Simulation summary

cubic perovskite cesium cadmium chloride ((001) in-plane biaxial strain of +3%) was studied in SevenNet-0+D3(BJ) (machine-learned potential) (remark: without LO-TO splitting), where its ω<sub>max</sub>(Γ) equals 233 cm-1. ZrTi<sub>3</sub>Hf<sub>2</sub>N<sub>6</sub> in P-3m1, No. 164 was studied in DFT (PBEsol) (remark: without LO-TO splitting), where its ω<sub>max</sub>(Γ) equals 568 cm-1. Zn5S2SeTe2 in R3m (+1% uniaxial strain along [1-100]) was studied in MACE-MPA-0+D3(BJ) (machine-learned potential) (remark: without LO-TO splitting), where its ω<sub>max</sub>(Γ) equals 311 cm-1. Within DFT (PBEsol), GeSi<sub>5</sub> in Imm2, No. 44 (under uniaxial strain of -1.5% in the [010] direction) (remark: without LO-TO splitting) is found to have an ω<sub>max</sub>(Γ) of 506 cm-1. Within WC, Sr<sub>3</sub>SbBr<sub>3</sub> in Pm-3m, No. 221 (remark: without LO-TO splitting) is found to have an ω<sub>max</sub>(Γ) of 162 cm-1. ZnCoZr in Cmcm, No. 63 (under uniaxial strain of +0.8% in the [001] direction) was studied in MACE-MPA-0 (machine-learned potential) (remark: without LO-TO splitting), where its ω<sub>max</sub>(Γ) equals 226 cm-1. InHgBa<sub>2</sub> in Fm-3m, No. 225 was studied in PET-OMAD-S (machine-learned potential) (remark: without LO-TO splitting), where its ω<sub>max</sub>(Γ) equals 85 cm-1. Within optPBE-vdW, Ca2AuAg in P4/mmm (remark: without LO-TO splitting) is found to have an ω<sub>max</sub>(Γ) of 190 cm-1. Within DFT (PBEsol), In5AlN6 in P-4m2 (remark: without LO-TO splitting) is found to have an ω<sub>max</sub>(Γ) of 628 cm-1. Within HSE06 hybrid DFT, D03 GaFe<sub>3</sub> (at 4 gigapascals) (remark: without LO-TO splitting) is found to have an ω<sub>max</sub>(Γ) of 282 cm-1. LaH<sub>2</sub>Br in R-3m, No. 166 (at 4.5 gigapascals) was studied in HSE06+D3 (remark: without LO-TO splitting), where its ω<sub>max</sub>(Γ) equals 1202 cm-1. RhTa<sub>5</sub> in P4/mmm, No. 123 ((001) in-plane biaxial strain of +2%) was studied in PET-OMat-S (machine-learned potential) (remark: without LO-TO splitting), where its ω<sub>max</sub>(Γ) equals 173 cm-1. ordered Ta<sub>0.5</sub>Nb<sub>0.5</sub>As<sub>0.5</sub>P<sub>0.5</sub> in Pc, No. 7 ((010) in-plane biaxial strain of +1.5%) was studied in r2SCAN meta-GGA (remark: without LO-TO splitting), where its ω<sub>max</sub>(Γ) equals 361 cm-1. Within HSE06 hybrid DFT, WNa<sub>3</sub>O<sub>3</sub>F<sub>3</sub> in R3, No. 146 (remark: without LO-TO splitting) is found to have an ω<sub>max</sub>(Γ) of 957 cm-1. Within r2SCAN meta-GGA, Ga<sub>2</sub>Sr<sub>3</sub>S<sub>6</sub> in I4/mmm, No. 139 (remark: without LO-TO splitting) is found to have an ω<sub>max</sub>(Γ) of 409 cm-1. Within MACE-MPA-0 (machine-learned potential), ZnAgCuSiSTe<sub>3</sub> in P1, No. 1 (remark: without LO-TO splitting) is found to have an ω<sub>max</sub>(Γ) of 381 cm-1. Ta2GaC in R3m was studied in PET-OMat-S (machine-learned potential) (remark: without LO-TO splitting), where its ω<sub>max</sub>(Γ) equals 657 cm-1. Within HSE06 hybrid DFT, ordered Mg<sub>0.2</sub>Cd<sub>0.8</sub>Se<sub>0.4</sub>Te<sub>0.6</sub> in R3m, No. 160 (remark: without LO-TO splitting) is found to have an ω<sub>max</sub>(Γ) of 274 cm-1. Within PET-OMat-S (machine-learned potential), SrMgAuSi2 in I-4m2 (remark: without LO-TO splitting) is found to have an ω<sub>max</sub>(Γ) of 402 cm-1. HfCuScS<sub>4</sub> in Imma, No. 74 was studied in PET-OMAD-S (machine-learned potential) (remark: without LO-TO splitting), where its ω<sub>max</sub>(Γ) equals 362 cm-1. ZrTaRu2 in P4/mmm was studied in r2SCAN meta-GGA (remark: without LO-TO splitting), where its ω<sub>max</sub>(Γ) equals 214 cm-1. ScYN2 in Pmmn was studied in PET-OMAD-S (machine-learned potential) (remark: without LO-TO splitting), where its ω<sub>max</sub>(Γ) equals 588 cm-1. Within PET-OMAD-S+D3(BJ) (machine-learned potential), cadmium gallium selenide in P-42m, No. 111 (remark: without LO-TO splitting) is found to have an ω<sub>max</sub>(Γ) of 267 cm-1. As measured, CdGa2Se4 (I-4) has a highest zone-centre phonon of 257 cm⁻¹ (single crystal, room-temperature Raman). Within DFT (PBEsol), Ga<sub>2</sub>VTa in Amm2, No. 38 ((001) in-plane biaxial strain of -0.8%) (remark: without LO-TO splitting) is found to have an ω<sub>max</sub>(Γ) of 318 cm-1. ordered Sn<sub>0.125</sub>Ge<sub>0.75</sub>Si<sub>0.125</sub> in P3m1, No. 156 (at 0.5 gigapascals) was studied in N12 (remark: without LO-TO splitting), where its ω<sub>max</sub>(Γ) equals 364 cm-1. Within PET-MAD-S 1.6 (machine-learned potential), SnCdPb<sub>2</sub>S<sub>4</sub> in Pmm2, No. 25 (remark: without LO-TO splitting) is found to have an ω<sub>max</sub>(Γ) of 235 cm-1. Within HSE06 hybrid DFT, calcium thioaluminate in P-42m, No. 111 (remark: without LO-TO splitting) is found to have an ω<sub>max</sub>(Γ) of 500 cm-1. Within DFT (PBEsol), WTaGe in P4/nmm, No. 129 (remark: without LO-TO splitting) is found to have an ω<sub>max</sub>(Γ) of 259 cm-1. Rh<sub>5</sub>Ti in Cmmm, No. 65 (under uniaxial strain of +1% in the [001] direction) was studied in r2SCAN meta-GGA (remark: without LO-TO splitting), where its ω<sub>max</sub>(Γ) equals 257 cm-1. Zn<sub>4</sub>Cd<sub>3</sub>O<sub>7</sub> in R3m, No. 160 was studied in SevenNet-l3i5 (machine-learned potential) (remark: without LO-TO splitting), where its ω<sub>max</sub>(Γ) equals 541 cm-1. InPd<sub>9</sub>Sb<sub>2</sub> in P-3m1, No. 164 ([0001], [1-100] shear strain component = +6.75%) was studied in SevenNet-0 (machine-learned potential) (remark: without LO-TO splitting), where its ω<sub>max</sub>(Γ) equals 178 cm-1. Within r2SCAN+D3(BJ), Mo3SSe4Te in Cm (-3.6% biaxial strain in the (100) plane) (remark: without LO-TO splitting) is found to have an ω<sub>max</sub>(Γ) of 410 cm-1.